Simulation summary

At the PET-MAD-S 1.6 (machine-learned potential) level, B20 RuGe in P2$_1$3 (ε_[110] = -1%, uniaxial) shows a volume of 14.4 Å³ per atom.

According to WC, CdHgSe$_2$ in P-4m2 ((001) plane strained biaxially by +1%, remaining dimensions unchanged) has a lowest optical phonon at the zone centre (negative if imaginary) of 28.44 cm⁻¹.

At the PET-OMAD-S (machine-learned potential) level, NbCoPb in F-43m (+4.5% biaxial strain in the (110) plane, other dimensions held) shows a lowest optical phonon at the zone centre (negative if imaginary) of 143.0 cm⁻¹.

At the LAK level, Sr$_2$HfTaO$_6$ in C2/m shows a density of states within about 0.2 eV of the Fermi level of 0.233 states/eV per atom.

At the revPBE level, orthorhombic BTO ((100) plane strained biaxially by -1.2%) shows a calculated band gap of 2.33 eV. Experimentally, unstrained BaTiO3 (phase not stated) has a band gap of 3.41 eV (polycrystal, thermal gap extrapolated to 0 K from high-temperature redox enthalpies, high-temperature equilibrium conductivity).

According to rSCAN, cubic hafnia (at a pressure of 4 GPa) has a calculated smallest direct gap of 4.403 eV. When HfO2 (phase not stated) at ambient pressure is measured, the smallest direct gap is 5.9 eV.

At the LDA level, CsCl-type MgLi shows a volume of 18.8 Å³ per atom.

According to PET-OMat-S (machine-learned potential), RuNiSi$_2$ in Pmn2$_1$ has a shear modulus (Hill average) of 96.27 GPa, a Young's modulus (Hill average) of 247.2 GPa, a Poisson's ratio (Hill average) of 0.284, a longitudinal speed of sound in a polycrystal of 6.793 km/s, a transverse speed of sound in a polycrystal of 3.734 km/s and an elastic Debye temperature of 527.2 K.

According to PET-MAD-S 1.6 (machine-learned potential), HfNbN$_2$ in Cm ((001) plane strained biaxially by -1%) has a volume of 11.1 Å³ per atom.

At the PBE level, Ga2AlP2As in P3m1 (-2.4% biaxial strain in the (0001) plane) shows a hole mass (harmonic mean over directions) of 0.227 m_e, an energy relative to the unstrained cell of 13.99 meV/atom and a mean in-plane stress, positive in tension of -4.459 GPa.

At the PBEsol level, C15 ZrZn$_2$ in Fd-3m shows a density of 7.622 g/cm³, a mean distance to the nearest neighbour of 2.725 Å, a lattice constant a of 7.287 Å and a mean distance from the Zr site to its 16 nearest neighbours of 3.055 Å. Measurements on it find a density of 7.16 g/cm³ (cubic) and a = 7.396 Å (C15 Cu2Mg type).

According to PBE+D3, Al$_2$NP in R3m has an elastic constant C44 of 54.76 GPa.

According to LDA, WS2 in P63/mmc (+1.2% biaxial strain in the (0001) plane) has a lowest optical phonon at the zone centre (negative if imaginary) of 31.39 cm⁻¹.

At the PBE0@PBE level, Ag$_2$S (silver sulphide) in Pn-3m shows a calculated band gap of 3.31 eV. Experiment gives Ag2S (P21/c) a band gap of 0.92 eV (powder, diffuse reflectance spectroscopy).

At the HSE06@PBE level, Ga$_5$AlP$_3$As$_3$ in Cm (ε_[100] = -1%, uniaxial) shows a calculated smallest direct gap of 1.837 eV.

According to PBE, ZrTi$_3$Si$_2$Ge$_2$ in Pm ((010) plane strained biaxially by -1.6%) has a density of states within about 0.2 eV of the Fermi level of 0.433 states/eV per atom, an energy relative to the unstrained cell of 6.907 meV/atom and a mean in-plane stress, positive in tension of -4.253 GPa.

According to PBEsol, a two-dimensional crystal of WAsBr (both in-plane lattice constants changed by +1%) has a mean distance to the nearest neighbour of 2.583 Å, a height between the outermost atoms of 3.919 Å, a shortest distance from W to its first shell of neighbours of 2.560 Å and a longest distance from W to its first shell of neighbours of 3.128 Å.

According to MACE-MPA-0 (machine-learned potential), δ′-NbN in P63/mmc (+0.8% uniaxial strain along [1-100]) has an energy relative to the unstrained cell of 0.898 meV/atom and a uniaxial stress, positive in tension of 3.274 GPa.

According to MACE-MPA-0 (machine-learned potential), CoNiAl2 in Cmcm (+1% biaxial strain in the (001) plane) has a volume of 12.0 Å³ per atom.

According to GW (G₀W₀@PBE), YInN2 in R-3m (at 1.5 GPa) has a calculated smallest direct gap of 2.676 eV.

At the r2SCAN level, TaWRu$_3$Co$_3$ in P4mm ((001) plane strained biaxially by -1.5%) shows a density of states within about 0.2 eV of the Fermi level of 0.736 states/eV per atom, an energy relative to the unstrained cell of 7.926 meV/atom and a mean in-plane stress, positive in tension of -6.776 GPa.

According to GW (G₀W₀@PBE), Ga$_3$P$_2$As in P3m1 ((0001) plane strained biaxially by -1.6%) has a calculated band gap of 1.70 eV.

According to PET-MAD-S 1.6 (machine-learned potential), In$_6$N$_2$As$_3$Sb in P3m1 has a shear modulus (Hill average) of 24.81 GPa, a Young's modulus (Hill average) of 66.01 GPa, an elastic constant C11 of 92.67 GPa, an elastic constant C12 of 49.68 GPa, an elastic constant C13 of 43.20 GPa and an elastic constant C33 of 130.5 GPa.

At the PET-OMAD-S (machine-learned potential) level, TiPt$_3$Si$_4$ in Pm shows a shear modulus (Hill average) of 58.19 GPa, a Young's modulus (Hill average) of 156.8 GPa, a Poisson's ratio (Hill average) of 0.347, a longitudinal speed of sound in a polycrystal of 4.910 km/s, a transverse speed of sound in a polycrystal of 2.373 km/s and an elastic Debye temperature of 322.2 K.

According to PBE, Cs$_2$NaAuCl$_6$ in I4/mmm ((110) plane strained biaxially by -1.2%) has an electron effective mass of 1.68 electron masses.

At the PBEsol level, GeSi2 in Imm2 (at 0.5 GPa) shows a lattice constant a of 3.899 Å, a lattice constant b of 11.68 Å, a lattice constant c of 5.500 Å, a density of 3.416 g/cm³, a mean distance to the nearest neighbour of 2.367 Å and a shortest distance from Si to its first shell of neighbours of 2.348 Å.

At the GW (G₀W₀@PBE) level, Sb2SSeTe in R3m (-0.75% biaxial strain in the (0001) plane) (remark: doubtful: the step to a band edge, which was taken from another method's bands, may not hold here) shows a calculated smallest direct gap of 0.315 eV.

According to HSE06@PBE, WMoS$_4$ in Cm ((100) plane strained biaxially by -3.6%) has a calculated band gap of 1.63 eV. As measured, unstrained WMoS4 (alloy, P63/mmc) has a band gap of 1.4 eV (photoluminescence at ambient conditions).

According to rigid-ion Morse (force field), Ba$_3$ZrTi$_2$O$_9$ in P4mm ((001) plane strained biaxially by -3.6%) (remark: doubtful) has a volume of 13.0 Å³ per atom.

At the PBE0@PBE level, Rb4HCl3 in P4/mmm (-0.5% biaxial strain in the (100) plane) shows a calculated smallest direct gap of 5.317 eV.

At the LDA level, VSnPtSe$_6$ in P3m1 (ε_[11-20] = +1.5%, uniaxial) shows a calculated band gap of 0.00 eV.

According to PBE, YAlGe in Cmcm has a calculated band gap of 0.00 eV.